First-principles data

| formula | symmetry | case | measured | functional | remark | result |
|---|---|---|---|---|---|---|
| Zn2SnSiN4 | P2_1, #4 | - | - | r2SCAN+rVV10 | - | magnetic moment 0.00 μB per atom |
| BiSnGeO5 | P1, #1 | - | - | r2SCAN+rVV10 | - | calculated band gap 1.21 eV |
| BaTaO3 | Pm-3m | - | - | GGA-PBEsol | - | shear modulus 98 GPa; Young's modulus 253 GPa |
| TaC2O6 | Pbam, #55 | - | - | r2SCAN+rVV10 | - | density 3.42 g/cm³; energy above competing phases 113 meV/atom; cohesive energy 6.45 eV/atom |
| (100)-oriented tetragonal strontium zirconate surface | - | - | - | r²SCAN | - | surface energy 1.29 J/m² |
| Co4Ga | R-3m, #166 | - | - | PBEsol+DMFT at 600 K with a fixed double counting, paramagnetic | - | paramagnet's gap by DMFT 0.0 eV; mass enhancement by DMFT 3.43; electronic heat capacity coefficient γ by DMFT, per formula unit 180.5 mJ/(mol K²); largest instantaneous local moment along one axis by DMFT 1.71 μB; paramagnet's largest lasting local moment along one axis by DMFT 1.19 μB |
| Hf3B | Pnma, #62 | - | - | r²SCAN | the magnetic order is undecided | magnetic moment 0.08 μB per atom |
| Al2RuO5 | C2/c, #15 | - | - | r²SCAN | - | calculated least direct gap 0.51 eV |
| Ta2Mo2O11 | R-3m, #166 | - | - | HSE | - | calculated least direct gap 4.06 eV |
| Sn2GeO6 | P21212 | - | - | r2SCAN+rVV10 | - | volume 11.0 Å³ per atom |
| (010)-oriented lithium thiogallate surface | Pca2_1, #29 | - | - | r²SCAN | - | surface energy 0.53 J/m² |
| (321)-oriented V3Fe4Ga surface | Im-3m, #229 | - | - | r²SCAN | - | surface energy 2.27 J/m² |
| (221)-oriented Mn3IrB surface | Pm-3m, #221 | - | - | r²SCAN | perhaps lowered by a distortion | surface energy 1.10 J/m² |
| ZrMnNi2Ga2 | P-3m1, #164 | - | - | r²SCAN | - | magnetic moment 0.00 μB per atom |
| MnGaAlS4 | P3m1, #156 | - | - | r2SCAN+rVV10 | - | gain of a spin spiral over the lowest collinear order 0.2 meV per magnetic atom |
| Ga2TiS5 | Cm, #8 | - | - | r2SCAN+rVV10 | - | magnetic moment 0.00 μB per atom |
| ThMn2GaSi | I4mm | (112) surface | - | r²SCAN | - | surface energy 1.47 J/m² |
| Sr2C3 | C2/m, #12 | - | - | r²SCAN | - | formation energy -0.17 eV per atom |
| Zn2Sb2S5 | Pba2 | - | - | r2SCAN+rVV10 | - | volume 24.1 Å³ per atom |
| In2Ge2S3 | P222_1, #17 | - | - | r2SCAN+rVV10 | - | volume 24.9 Å³ per atom |
| Zn2WO5 | P-1, #2 | - | - | r²SCAN | - | density 6.36 g/cm³; energy above competing phases 57 meV/atom; cohesive energy 5.10 eV/atom |
| (101)-oriented potassium orthovanadate surface | I-42m, #121 | - | - | r²SCAN | - | surface energy 0.24 J/m² |
| α-bismuth | - | - | volume 35.38 Å³/atom (diffraction) | r2SCAN+rVV10 | - | volume 35.5 Å³ per atom |
| TlBiHg4S4 | F-43m, #216 | - | - | r2SCAN+rVV10 | - | formation energy 0.02 eV per atom |